{"compound": "tetragonal Ni2PdPtSi2", "space_group": "P4mm", "method": "DFT-LDA", "formation energy from the elements [eV per atom]": -0.73}
{"compound": "VCo3S4", "space_group": "P-43m", "method": "BEEF-vdW", "formation energy from the elements [eV per atom]": -0.54}
{"compound": "orthorhombic SnIn2Cu4Au", "space_group": "Pmm2", "method": "r2SCAN meta-GGA", "mean density of states in a window of roughly ±0.4 eV centred on E_F [states/eV per atom]": 0.350, "maximum phonon frequency at Γ (simulation cell) [1/cm]": 242.6}
{"compound": "Sr3SSe2", "space_group": "P-3m1", "method": "MACE-MPA-0+D3(BJ) (machine-learned potential)", "compression modulus [GPa]": 48}
{"compound": "Cs2Hg3Pb2S8", "space_group": "P-1", "method": "r2SCAN+rVV10", "electron effective mass [m0]": 0.49}
{"compound": "wolframite WNiO4", "system": "under biaxial strain of +2% in the (001) plane, other dimensions fixed", "expt.": "unstrained WNiO4 (P2/c): ordered moment 2.25 μB (single crystal, for Ni, single-crystal neutron diffraction)", "method": "TASK", "remark": "not the ground state", "maximum spin magnetic moment on a single atom [μ_B]": 1.731}
{"compound": "trigonal ZnBa2H6", "space_group": "P-3m1", "method": "r2SCAN+D4", "volume [Å³ per atom]": 13.1}
{"compound": "tetragonal Sn3Ge", "space_group": "P-4m2", "method": "GGA-PBEsol", "calculated band-gap energy [eV]": 0.00}
{"compound": "tetragonal AlSr2O3H", "space_group": "I4mm", "method": "AM05", "one-third of the trace of the high-frequency dielectric tensor": 3.856, "static refractive index n(0) averaged over directions": 1.964, "optical anisotropy Δn (n_e − n_o)": 0.024}
{"compound": "ZrTiTe4", "space_group": "P2/m", "system": "+5.4% shear strain between [010] and [100]", "method": "HSE06+D3(BJ)", "remark": "without LO-TO splitting", "ω_max(Γ) [1/cm]": 284}
{"compound": "chalcopyrite GaAgTe2", "expt.": "formation enthalpy -140.2 kJ/mol, or -0.3633 eV/atom", "method": "HSE06 hybrid DFT", "formation energy from the elements [eV per atom]": -0.40}
{"compound": "tetragonal Ga4PAsSb2", "space_group": "P-4m2", "method": "GGA-PBEsol", "volume [Å³ per atom]": 24.8}
{"compound": "tetragonal Ag2MgGeSe4", "space_group": "I-4", "method": "GGA-PBEsol", "lowest ω_opt(Γ) (< 0 if imaginary) [1/cm]": 19.09, "isotropic average of the lattice thermal conductivity tensor at 300 K [W m-1 K-1]": 0.625, "in-plane (⊥ c) lattice thermal conductivity at 300 K [W m-1 K-1]": 0.627, "κ_ph ∥ c at 300 K [W m-1 K-1]": 0.621, "average κ_L at 300 K (isotopically pure) [W m-1 K-1]": 0.627}
{"compound": "orthorhombic KRbCl2F2", "space_group": "Cmcm", "method": "r2SCAN+rVV10", "electron effective mass [m0]": 1.64}
{"compound": "trigonal Ga8TeSe7", "space_group": "P3m1", "system": "-0.75% strain applied along the [11-20] axis", "method": "rVV10", "volume [Å³ per atom]": 26.3}
{"compound": "monoclinic AlCuSSe", "space_group": "Cc", "method": "WC", "electron effective mass [m0]": 0.16}
{"compound": "Sc3SiO", "space_group": "Pm-3m", "method": "rMS-RPBEl", "volume [Å³ per atom]": 16.4}
{"compound": "tetragonal Cu3SbSe4", "space_group": "I-42m", "expt.": "a = 5.65, c = 11.24 Å (polycrystal, 97.8% dense, powder XRD), density 6 g/cm³ (298 K, pycnometric)", "method": "r2SCAN meta-GGA", "a [Å]": 5.664, "c [Å]": 11.29, "crystallographic density D_x [g/cc]": 5.760, "mean nearest-neighbour distance [Å]": 2.426}
{"compound": "tetragonal HgCdBe2Te4", "space_group": "I-4", "method": "MACE-MPA-0+D3(BJ) (machine-learned potential)", "remark": "without LO-TO splitting", "ω_max(Γ) [1/cm]": 480}
{"compound": "triclinic Se4I4BrCl3", "space_group": "P1", "method": "r2SCANh", "remark": "doubtful: it includes the strain energy of another functional's geometry", "enthalpy of mixing ΔH_mix from the P1 end members SeICl and SeIBr [meV/atom]": 0.749}
{"compound": "triclinic Zr2S4Br3Cl", "space_group": "P1", "method": "SevenNet-l3i5+D3(BJ) (machine-learned potential)", "volume [Å³ per atom]": 24.9}
{"compound": "orthorhombic TlAl2Ir3Mn3Ta3", "space_group": "Imm2", "system": "(001) in-plane biaxial strain of -0.75%", "method": "PET-OMat-S (machine-learned potential)", "lowest ω_opt(Γ) (< 0 if imaginary) [1/cm]": 91.98}
{"compound": "orthorhombic Sn3Se4", "space_group": "Pbam", "method": "GGA-PBEsol", "mean density of states in a window of roughly ±0.4 eV centred on E_F [states/eV per atom]": 0.159, "Hill-averaged shear modulus G_H [GPa]": 18.27, "VRH-averaged elastic modulus E [GPa]": 44.88, "Poisson's ratio ν_H in the Hill approximation": 0.228, "longitudinal wave velocity of the polycrystalline aggregate [km s⁻¹]": 2.995, "transverse sound velocity v_t of the polycrystalline aggregate [km s⁻¹]": 1.777}
{"compound": "IrPTe", "space_group": "P213", "method": "r2SCAN meta-GGA", "volume [Å³ per atom]": 18.6}